* Ru4Rh2NiAl7 (C2/m): DFT-PBEsol volume 13 Å³ per atom
* Ag3AsO3 (R3c): MACE-MPA-0+D3(BJ) (machine-learned potential) volume 14 Å³ per atom
* CdTiO3 (Pnma): mBEEF volume 11 Å³ per atom [experimental value: CdTiO3 (Pna21): volume = 11.03 Å³/atom (diffraction)]
* Be8CoIrAl2 (P-4m2), pressurized to 1.5 GPa: PET-MAD-S 1.6 (machine-learned potential) volume 9 Å³ per atom
* Pb2SSe (P4/mmm): DFT (LDA) volume 26 Å³ per atom
* Y2ScAlO6 (R-3), ε_[0001] = -0.8%, uniaxial: SevenNet-l3i5 (machine-learned potential) volume 12 Å³ per atom
* BaSr3Zr4O12 (Amm2): MACE-MPA-0 (machine-learned potential) volume 15 Å³ per atom
* Fe2Co7Pt3 (Cm): DFT-PBEsol volume 12 Å³ per atom
* NaBeSb (P4/nmm): DFT-PBEsol volume 21 Å³ per atom [experimental value: NaBeSb (P63/mmc): volume = 23.10 Å³/atom (diffraction)]
* Cs3MoO3F3 (R3): DFT-PBEsol volume 21 Å³ per atom
* NpMn2 (Fd-3m): r2SCAN-L (remark: doubtful) volume 15 Å³ per atom
* Nb4B2TiSe (P-6m2): MACE-MPA-0 (machine-learned potential) volume 15 Å³ per atom
* VGe2 (I4/mmm): OFR2 volume 14 Å³ per atom
* Mg2Zn5O7 (Imm2): PET-OMat-S (machine-learned potential) volume 12 Å³ per atom
* C9H5F3MoO3 (P1): PET-OMat-S+D3(BJ) (machine-learned potential) volume 12 Å³ per atom [experimental value: volume = 12.06 Å³/atom (123 K, diffraction)]
* Ca2Hg3Cu2 (C2/m): DFT-PBEsol volume 21 Å³ per atom
* Rb2CaMgSb2 (P-4m2), ε_[001] = -1%, uniaxial: DFT-PBEsol volume 36 Å³ per atom
* V6AlGa (P-4m2): SevenNet-0 (machine-learned potential) volume 14 Å³ per atom
* Au2CuIn (Fm-3m): DFT-r2SCAN volume 17 Å³ per atom
* In7N2PAs4 (Imm2), pressurized to 3 GPa: DFT-PBEsol volume 23 Å³ per atom
* CsMoSO6 (P312): DFT-PBEsol (remark: doubtful) volume 16 Å³ per atom
* SiGeC2 (P3m1): DFT-r2SCAN volume 11 Å³ per atom
* Sn3SiC (Ima2), at 4 GPa: DFT-r2SCAN volume 20 Å³ per atom
* In4NPAs2 (P3m1): GFN1-xTB (tight binding) volume 25 Å³ per atom